HfW$_2$O$_8$ (hafnium tungstate) (P2$_1$3) by r2SCAN => ion-clamped dielectric constant 3.31, lowest zone-center optical phonon frequency 39 cm-1, highest optical phonon frequency for q → 0 including the nonanalytic term 1042 cm-1
LiSbSe$_2$ (Fd-3m), (1 0 0) surface plane by r2SCAN => valence band maximum below the vacuum level 4.74 eV
AsCuLiNaS$_4$ (I-4) by r2SCAN+rVV10 => magnetization M 0.00 μB/atom
2H-MoS2 (P63/mmc), temperature: 300 by Boltzmann equation in the hybrid HSE06+D3 => average lattice thermal conductivity at 300 K from the Boltzmann transport equation (HSE06) 78.44 W m⁻¹ K⁻¹, lowest principal lattice thermal conductivity (LTC) at 300 K from an HSE06 phonon BTE calculation 7.85 W m⁻¹ K⁻¹, anisotropy factor κ$_{lat}$(max)/κ$_{lat}$(min) at T = 300 K from the BTE with the HSE06 hybrid functional 14.49, HSE06 mean relative line width of the phonon modes at 300 K from the Peierls-Boltzmann equation 0.15 %, relative coherence contribution to the lattice thermal conductivity at 300 K (BTE, HSE06) 0.08 %; vs experimental value: thermal conductivity 52 W/(m K) (298 K, few-layer)
ReRu2GaSn4 (P-4n2) by r2SCAN => calculated density 10.62 g/cm³, energy of cohesion 4.49 eV/atom
Y$_2$WN$_4$ (yttrium tungsten nitride) (Pnma), temperature: 300 by Boltzmann equation in PET-MAD, on a structure that the potential relaxed and DFT didn't => wave-like tunneling fraction of κ$_L$ at 300 K from the Boltzmann transport equation with a machine learning potential 2.70 %, relative weight of the four-phonon channel in the scattering of phonons that carry heat, from MLIP-based Boltzmann transport at 300 K 3.1 %, MLIP-BTE mean free path Λ$_{50}$ at 50% thermal conductivity accumulation at 300 K 84.7 nm, lattice thermal conductivity along the a axis at 300 K from the Boltzmann transport equation with a machine learning interatomic potential 6.66 W m⁻¹ K⁻¹, MLIP-BTE κ$_l$ ∥ b at 300 K 10.89 W m⁻¹ K⁻¹, c-axis lattice thermal conductivity at 300 K from the Boltzmann transport equation with a machine-learned potential 11.02 W m⁻¹ K⁻¹
ordered W$_{0.5}$Mo$_{0.5}$Se$_2$ (P-6m2) by HSE06 => theoretical direct band gap 1.70 eV; vs experimental value: W0.5Mo0.5Se2 (alloy, P63/mmc): smallest direct gap 1.56 eV (optical absorption at room temperature)
BrGaSe (Pnnm) by HSE06+D3 => volume 26.7 Å³/atom